Calculated properties

[DFT (r2SCAN)] CrCeOS2 (space group C2/m, monoclinic): V/N = 17.0 A^3/atom; vs experimental value: volume 16.96 Å³/atom (diffraction)
[r²SCAN+U] MnBa2Ge2O7 (space group P-42_1m, tetragonal): average on-site harmonic force constant for barium = 94 N/m, average on-site harmonic force constant for manganese = 175 N/m, average on-site harmonic force constant for germanium = 584 N/m, average on-site harmonic force constant for oxygen = 221 N/m
[r²SCAN+rVV10] BiGaBa2O (space group P2_1/m, monoclinic), 300 K: lattice thermal conductivity (κl) along [100] = 1.9 W/(m·K), κL along b = 2.8 W/(m·K), c-axis phonon thermal conductivity kph = 1.6 W/(m·K)
[r²SCAN + SOC] MgSnP2 (space group I-42d): undoped Seebeck coefficient at 900 K = -336 uV/K
[hybrid DFT (HSE06)] thallium bismuth disulfide (space group R-3m, rhombohedral): ε∞ = 12.3, refractive index n = 3.51, double refraction = 0.100, sub-bandgap reflectance = 0.310, optical polarizability = 20.2 Å³ per formula unit
[PBEsol + SOC] Au6La2Si3 (space group P-62m, hexagonal): free-carrier plasma frequency = 3.1 eV, rms Fermi velocity √⟨v_F²⟩ = 0.41 ×10⁶ m/s, N(EF) for both spins = 0.43 per eV per atom, λep = 0.50, λtr = 0.49, phonon energy ħω where cumulative λtr(ω) reaches λtr/2 = 8.6 meV
[DFT (r2SCAN)] Sc2CrTeO8 (space group Cmmm), at 600 K: 100 × F_cubic/F_harmonic at classical thermal displacements = 20, 4ph percentage of the scattering rate of heat-carrying modes = 7, percentage contribution of tunneling to thermal conductivity = 9
[DFT (r2SCAN)] Al2BiSbO8 (space group Cmmm, orthorhombic), 300 K: κL along a in a single 100 nm grain = 14 W/(m·K), b-axis κph within one 100 nm crystallite = 10 W/(m·K), c-axis lattice thermal conductivity of a single 100 nm grain = 16 W/(m·K)
[r²SCAN+rVV10] AuBiO2 (space group P2_1/m, monoclinic): V/N = 17.1 A^3/atom
[DFT (r2SCAN)] CdAg2GeS4 (space group Pna2_1, orthorhombic): r.m.s. amplitude of vibration of silver parallel to the a axis at 298 K = 0.195 angstrom, rms displacement u_rms of Ag along [010] at T = 298 K = 0.192 angstrom, square root of the c-axis mean-square displacement (MSD) of Ag at 298 K = 0.175 angstrom, r.m.s. amplitude of vibration of cadmium parallel to the a axis at 298 K = 0.140 angstrom, rms displacement u_rms of Cd along [010] at T = 298 K = 0.145 angstrom, square root of the c-axis mean-square displacement (MSD) of Cd at 298 K = 0.143 angstrom
[DFT (r2SCAN)] In2AuPd3Ca2 (space group P3m1, trigonal), In 3d XPS peak, reference: indium, in space group 139: core-electron binding energy (CEBE) measured from the Fermi level = 443.67 eV, BE shift = -0.23 eV, initial-state BE shift = -0.24 eV, final-state contribution to the core-level shift = 0.01 eV
[r²SCAN + SOC] Cs2NaSmCl6 (space group Fm-3m), holes: S at carrier concentration 1e+18 cm⁻³ and T = 900 K = 836 uV/K, S at carrier concentration 1e+19 cm⁻³ and T = 900 K = 638 uV/K, S at carrier concentration 1e+20 cm⁻³ and T = 900 K = 440 uV/K, S at carrier concentration 1e+21 cm⁻³ and T = 900 K = 242 uV/K
[r²SCAN+U] IrNi2MgO6 (space group R3, rhombohedral), 600 K: lattice thermal conductivity (κl) along [100] = 5.0 W/(m·K), κL along b = 5.0 W/(m·K), c-axis phonon thermal conductivity kph = 5.0 W/(m·K)
[r²SCAN+U] manganese iron cyclotetraphosphate (space group C2/c, monoclinic): r.m.s. amplitude of vibration of manganese parallel to the a axis at 298 K = 0.094 angstrom, rms displacement u_rms of Mn along [010] at T = 298 K = 0.083 angstrom, square root of the c-axis mean-square displacement (MSD) of Mn at 298 K = 0.104 angstrom, r.m.s. amplitude of vibration of iron parallel to the a axis at 298 K = 0.089 angstrom, rms displacement u_rms of Fe along [010] at T = 298 K = 0.085 angstrom, square root of the c-axis mean-square displacement (MSD) of Fe at 298 K = 0.090 angstrom
[r²SCAN and r²SCAN+rVV10] Cs3BiSe3 (space group P213): ε∞ = 4.05, ε_ion = 3.60, refractive index n = 2.01, double refraction = 0.000, sub-bandgap reflectance = 0.113, optical polarizability = 35.2 Å³ per formula unit
[DFT (r2SCAN)] Y3Ge6N11 (space group P4bm, tetragonal): V/N = 13.4 A^3/atom
[DFT (r2SCAN)] Pd2La2AsPO2 (space group P4mm, tetragonal): ω_max = 486 cm⁻¹, ⟨ωph⟩ = 196 cm⁻¹, Debye temp. (from avg. phonon frequency) = 376 K, widest phononic band gap = 7 cm⁻¹, phonon zero-point energy EZP = 36.5 meV per atom, isochoric specific heat capacity (298 K) = 0.289 J/(g K)
[r²SCAN+rVV10 and r²SCAN] mercury(II) telluride (space group P3_221, trigonal): max. thickness-shear k² = 16.1 %, maximum clamped-film piezoelectric constant e31,f = 1.26 C m⁻², maximum thin-film energy harvesting figure of merit = 6.1 GPa
[r²SCAN+rVV10] Sr2CaBiN (space group P4/mmm), at 600 K: κL along a in a single 100 nm grain = 1.4 W/(m·K), b-axis κph within one 100 nm crystallite = 1.4 W/(m·K), c-axis lattice thermal conductivity of a single 100 nm grain = 1.6 W/(m·K)
[DFT (r2SCAN)] β-Mn-type Ag2Pd3S: Pd phonon band center = 106 cm⁻¹, Ag phonon band center = 99 cm⁻¹, S phonon band center = 319 cm⁻¹
[DFT (r2SCAN)] Sc5Te3 (space group P63/mcm): Sc phonon band center = 178 cm⁻¹, Te phonon band center = 119 cm⁻¹
[DFT (r2SCAN)] β-niobium monohydride: free-carrier plasma frequency = 5.7 eV, rms Fermi velocity √⟨v_F²⟩ = 0.73 ×10⁶ m/s, N(EF) for both spins = 0.25 per eV per atom, λep = 0.30, λtr = 0.29, phonon energy ħω where cumulative λtr(ω) reaches λtr/2 = 21 meV
[r²SCAN + SOC] CuLuS2 (space group P3m1, trigonal), conduction electrons: S at carrier concentration 1e+18 cm⁻³ and T = 900 K = -766 uV/K, S at carrier concentration 1e+19 cm⁻³ and T = 900 K = -568 uV/K, S at carrier concentration 1e+20 cm⁻³ and T = 900 K = -371 uV/K, S at carrier concentration 1e+21 cm⁻³ and T = 900 K = -183 uV/K
[r²SCAN + SOC] Ba3Sc4O9 (space group R-3), electrons: maximum PF/τ at 300 K = 18 ×10¹⁰ W/(m K² s), maximum PF/τ at 600 K = 23 ×10¹⁰ W/(m K² s), maximum PF/τ at 900 K = 24 ×10¹⁰ W/(m K² s)